crystal  space group  case  theory  remark  result  experiment
GeSbAsSe5  C2  -  r²SCAN+rVV10  -  theoretical least direct gap 0.70 eV  -
VMoS4F  P1, triclinic  -  r²SCAN+rVV10  the magnetic order is undecided  magnetic moment 0.12 μB/atom  -
CuSiO3  Pmma  -  r2SCAN  -  theoretical band gap 2.01 eV  CuSiO3 (dehydrated dioptase, R-3): band gap = 3.52 eV (powder, 300 K, UV-VIS reflectance)
Ti4MnGa3  P4/mmm, tetragonal  (421) slab  r2SCAN  -  work function 3.91 eV  -
Mn2MoGe  Fm-3m, cubic  spin-restricted  r2SCAN  -  formation energy 0.13 eV/atom  -
FeP3N6  P-1, triclinic  -  r²SCAN+rVV10  -  volume 10.9 Å³/atom  -
ordered GeTe0.75S0.25  R3m, rhombohedral  (21-31) slab  r²SCAN+rVV10  -  surface energy 0.40 J/m2  -
YCu3Ge2  I4/mmm, tetragonal  -  r2SCAN  -  magnetic moment 0.00 μB/atom  -